Calculated properties

- Sb3Te4 (R-3m, No. 166): r2SCAN+D3(BJ) cell volume per atom 31.9 Å³ per atom
- monoclinic WO3 (P21/c), +1.5% biaxial strain in the (010) plane: PBEsol cell volume per atom 14.1 Å³ per atom [experiment: unstrained WO3 (P21/c): volume = 13.22 Å³/atom (diffraction)]
- Au3Ag7 intermetallic (C2/m, No. 12): PBEsol Debye characteristic temperature from elastic data 212.4 K
- dicalcium ruthenate (Ca2RuO4) (Cmce, No. 64): HSE06 magnetization M 0.29 Bohr magnetons per atom
- MnAl6Ga2 intermetallic (P-62m, No. 189): r2SCAN theoretical energy gap 0.00 eV
- cobalt copper selenide Co4CuSe8 (F-43m, No. 216), (111) biaxial strain, ε = -1%: PBEsol density of states within about 0.4 eV of the Fermi energy 0.528 states/eV per atom, E(ε) − E(0) 0.566 meV atom⁻¹, average in-plane stress (σxx + σyy)/2 (tensile > 0) -0.566 GPa
- lanthanum platinum germanide LaPt3Ge (P4mm, No. 99): HISS density of states within about 0.2 eV of the Fermi energy 0.488 states/eV per atom, G_VRH 61.23 GPa, E_Hill 161.2 GPa, elastic stiffness constant C11 215.2 GPa, elastic stiffness constant C12 94.35 GPa, elastic stiffness constant C13 117.0 GPa
- A15 niobium-three-tin (Pm-3n, No. 223), +2.4% [001] uniaxial strain, lateral dimensions fixed: PBEsol theoretical energy gap 0.00 eV [experiment: unstrained Nb3Sn (A15, Pm-3n): band gap = 0 eV (a metal, no gap)]
- Al3Ga3P2As4 (P3m1): PET-MAD-S 1.6 (machine-learned potential) cell volume per atom 22.0 Å³ per atom
- technetium(VI) fluoride (TcF6) (P-31m, No. 162): r2SCAN+D3(BJ) cell volume per atom 13.1 Å³ per atom
- lead chromium fluoride PbCrF6 (R-3m, No. 166): SevenNet-0 (machine-learned potential) cell volume per atom 13.4 Å³ per atom
- Fe3Mn2 intermetallic (I4/mmm, No. 139): MN15-L magnetization M 2.97 Bohr magnetons per atom